Computed values

Within HSE06+D3(BJ), C6H2Br2N2O (P212121, orthorhombic) (pressurized to 1 GPa) is found to have a conduction-band effective mass of 3.16 mₑ.
akimotoite (magnesium metasilicate) was studied in HSE, where its calculated minimum direct band gap equals 8.306 eV and its hole effective mass (harmonic mean over directions) equals 2.126 mₑ. In the lab, MgSiO3 (enstatite, Pbca) shows a band gap of 8.8 eV (300 K, normal-incidence specular reflectance).
VReFe4 (F-43m, cubic) (+2% biaxial strain parallel to (001)) was studied in GGA-PBEsol, where its calculated density equals 11.04 g/cm3, its average nearest-neighbor distance ⟨dNN⟩ equals 2.407 Å, its shortest center-to-vertex distance in the Re coordination polyhedron equals 2.661 Å, its distance from Re to its farthest first-shell neighbor equals 2.824 Å and its (001) out-of-plane strain equals -1.710 %.
Pt2ZnAl2 (P-3m1, trigonal) (pressurized to 8 GPa) was studied in vdW-DF3-opt2, where its mean atomic volume equals 15.3 Å^3/atom.
lithium phosphate (I-42m, tetragonal) was studied in PET-OMat-S (machine-learned potential), where its lowest ω_opt(Γ) (< 0 if imaginary) equals 242.5 cm-1.
CH4N2Te (P21212) (at 0.5 GPa) was studied in r²SCAN+D3(BJ), where its b lattice parameter equals 8.003 Å, its unit-cell parameter c equals 6.072 Å, its calculated density equals 2.694 g/cm3, its average nearest-neighbor distance ⟨dNN⟩ equals 1.188 Å and its average Te-site bond length (first coordination sphere) equals 2.077 Å.
Sc4RuCo2Zn (R-3m, rhombohedral) was studied in HSEsol, where its mean atomic volume equals 15.6 Å^3/atom.
Within r²SCAN, CdMn3Se2Te2 (R3m, rhombohedral) (pressurized to 2 GPa) (remark: not the ground state) is found to have a mean atomic volume of 28.6 Å^3/atom.
La2Ir3CuGa4 (P-4m2, tetragonal) (-2% biaxial strain parallel to (110)) was studied in GGA-PBEsol, where its DOS within ~0.2 eV of EF equals 0.719 states/eV per atom and its mean in-plane stress (negative in compression) equals -0.920 GPa.
C3Br5AuClN (P21/m, monoclinic) was studied in rVV10 (remark: doubtful: the cell's symmetry or starting geometry may have kept it from a lower structure), where its mean atomic volume equals 24.6 Å^3/atom.
Within HSE06+D3(BJ), C26H12S8 (P-1) (remark: doubtful: the cell may not be fully relaxed) is found to have a calculated minimum direct band gap of 2.113 eV.
Within HSE, Au3Cu2 (R-3m) is found to have a mean atomic volume of 15.6 Å^3/atom.
Fr2KGaCl6 (Fm-3m, cubic) was studied in AK13 (remark: doubtful), where its hole effective mass (harmonic mean over directions) equals 5.129 mₑ.
Na6Fe2O5 (Cm, monoclinic) was studied in GGA-PBEsol (remark: doubtful), where its hole effective mass (harmonic mean over directions) equals 2.873 mₑ.
Within HSE, PdAuAg2Sn6 (P2, monoclinic) (remark: doubtful: it includes the strain energy of another functional's geometry) is found to have an E_form of -0.06 eV/atom.
Within TASK, Co4Al3Ge (Pmmm) (-1% uniaxial strain along [001]) is found to have a DOS within ~0.2 eV of EF of 0.378 states/eV per atom, a spin polarisation of the electronic states near the Fermi level of 60.46 % and a max. atomic spin moment ms of 0.513 Bohr magnetons.
V2MnPd9 (P4/mmm, tetragonal) was studied in GGA-PBEsol, where its bulk elastic modulus equals 203 GPa.
Within GGA-PBEsol, InGa6N5As2 (R3m, rhombohedral) is found to have an E_form of -0.29 eV/atom.
Within BLYP, LiCuS (Cmcm) is found to have a conduction-band effective mass of 0.20 mₑ.
Mg2Sn2PAs3 (Cc, monoclinic) was studied in PBEsol+D3(BJ) (remark: doubtful: it includes the strain energy of another functional's geometry), where its ΔE vs. C2 order equals 34.39 meV per atom.
V2GaGe (P63/mmc, hexagonal) was studied in AM05, where its mean atomic volume equals 15.2 Å^3/atom.
PbFBr (Cmcm, orthorhombic) was studied in DFT-LDA, where its conduction-band effective mass equals 0.35 mₑ.
Within PBEsol+DMFT, hexagonal molybdenum phosphide (+1% biaxial strain parallel to (11-20)) is found to have a largest long-lived d-shell local moment in the paramagnetic state of 0.000 Bohr magnetons, an instantaneous d-shell moment (maximum over sites) of 1.719 Bohr magnetons and a QP mass enhancement of 1.093.
MnCuCoAl (F-43m, cubic) was studied in HSE, where its DOS within ~0.2 eV of EF equals 0.178 states/eV per atom, its spin polarisation of the electronic states near the Fermi level equals 33.86 %, its Voigt–Reuss–Hill shear modulus equals 73.26 GPa, its E_Hill equals 181.5 GPa, its second-order elastic constant C11 equals 165.4 GPa and its second-order elastic constant C12 equals 90.93 GPa.
Cs2InBr5 (P4/mmm, tetragonal) (with the lattice vectors of Cs2InCl5) was studied in HSE (remark: doubtful), where its hole effective mass (harmonic mean over directions) equals 1.035 mₑ.
C10H4Cl2N4Se4 (P21/c) (on the lattice of C10H4Cl2N4S4) was studied in vdW-DF2, where its hole effective mass (harmonic mean over directions) equals 1.962 mₑ.
Within GGA-PBEsol, Ti2NbRu3 (Amm2, orthorhombic) (with the lattice vectors of Ti2NbCo3) is found to have a DOS within ~0.2 eV of EF of 1.143 states/eV per atom.
FeCo2Ni (P2/m, monoclinic) was studied in DFT-LDA, where its total magnetic moment per atom equals 1.51 Bohr magnetons per atom.
Within MEAM (force field), bcc rhodium is found to have a mean atomic volume of 14.4 Å^3/atom. When Rh (Fm-3m) is measured, the volume is 13.75 Å³/atom (diffraction).
Within r²SCAN+rVV10, ReFeCoGe (F-43m, cubic) is found to have a mean atomic volume of 12.4 Å^3/atom.
Within DFT-LDA, Sn4TeS7 (P3m1, trigonal) is found to have a conduction-band effective mass of 0.40 mₑ.
Within GGA-PBEsol, BaMgO2 (P4/mmm, tetragonal) is found to have a mean atomic volume of 16.4 Å^3/atom.